Simulation summary

PET-OMat-S (machine-learned potential) predicts that hexagonal TaN (#189) has a mean atomic volume of 12 Å³/atom. As measured, TaN (P-62m) has a volume of 11.34 Å³/atom (diffraction).

DFT (LDA) predicts that hexagonal WNbTe4 (#187) has a mean density of states in a window of roughly ±0.4 eV centred on EF of 0.469 states/eV per atom.

DFT-r2SCAN gives orthorhombic Zr2Hf5N7 (#71) a mean density of states in a window of roughly ±0.4 eV centred on EF of 0.298 states/eV per atom.

PBE+D3(BJ) gives an aluminum substitutional on silicon in rhombohedral CrSiTe3 (#148) (1-in-6 replacement) a substitutional energy of 0.0 eV.

DFT-PBE gives the (110) facet of B2 SiCo (film thickness 5.9 Å) a work function Φ of 4.9 eV. As measured, SiCo (P213) has a work function of 4.87 eV (polycrystal).

EAM (force field) gives orthorhombic FeMo (#67) a mean atomic volume of 14 Å³/atom.

DFT-PBE predicts that tetragonal Al2Na2SiGe (#99) has a unit cell dimension a of 4.166 Å and a lattice parameter c of 7.398 Å.

DFT (LDA) gives a (10-10) film of CaGa2 (about 8 Å thick, with Sn for the outermost Ga) (remark: doubtful) a mean density of states in a window of roughly ±0.2 eV centred on EF of 0.510 states/eV per atom.